DFT results

Compound & Symmetry & Case & Method & Remark & Result & experiment \\
\hline
Cu2GeIn3 & P-4m2 & - & G0W0@r2SCAN & - & lifetime of electrons at 2 eV by G0W0 13.0 fs; inelastic mean free path of electrons at 2 eV by G0W0 14.4 nm; inelastic mean free path of electrons at 5 eV by G0W0 3.1 nm; lifetime of holes at 2 eV by G0W0 11.5 fs; inelastic mean free path of holes at 2 eV by G0W0 9.6 nm & - \\
Pb5SeS4 & I4/m & - & r2SCAN & - & volume 27.2 Å³ per atom & - \\
Ag3Ge3P6SiSn(011) slab & Cm & - & r2SCAN+rVV10 & may be polar & surface energy 1.05 J/m² & - \\
SbSc4Te3 & Pm-3m & - & r2SCAN+rVV10 & - & volume 25.1 Å³ per atom & - \\
Cs2Hf2KMo2N8Rb & Pca21 & - & HSE06 & - & volume 20.0 Å³ per atom & - \\
Rb4Li6Mg5H7F13 & Pmmm & - & r2SCAN+rVV10 & - & computed band gap 5.81 eV & - \\
full-Heusler Co2SnTa & - & j: 1.2, double counting: fixed, bands: r2scan, kelvin: 600 & r2SCAN+DMFT at 600 K with J = 1.2 eV and a fixed double counting & - & resistivity's change with a tenth of the assumed scattering rate 43 %; paramagnet's electronic thermal conductivity at 600 K by DMFT 10.1 W/(m K) & - \\
Ag2ZnO2 & P41212 & temperature: 900, bands: hse06, carriers: electrons, doping: 19 & perturbation theory (r2SCAN) & - & electronic permittivity, as AMSET was given it 6.8 & - \\
2H-LiSe2Ta & - & temperature: 300, bands: hse06, carriers: holes, doping: 19 & strained cells' stresses (r2SCAN) & - & longitudinal modulus, as AMSET was given it 146 GPa & - \\
Ba9Cd4Sb8Te & Pbam & - & r2SCANh & - & volume 38.1 Å³ per atom & - \\
Tl3MoF6 & I4/m & wavelength: 193 & HSE06 with independent particles, at long wavelengths & - & long-wave refractive index by independent particles on HSE06's bands 1.80; long-wave birefringence by independent particles on HSE06's bands 0.010 & - \\
CaInSn(10-13) slab & P63/mmc & - & PBEsol & - & surface energy 0.65 J/m² & - \\
Ba4Mo6O19 & I23 & - & r2SCAN & - & bulk modulus 115 GPa & - \\
Sc4Nb5C4N5 & I4mm & - & r2SCAN & - & shear modulus 191 GPa; Young's modulus 461 GPa & - \\
NiPd2P4S2 & P21/c & - & r2SCAN+rVV10 & - & bulk modulus 80 GPa & - \\
orthoferrite FeO3Sm & Pnma & - & r2SCAN+U & - & volume 11.7 Å³ per atom & volume 11.63 Å³/atom (diffraction) \\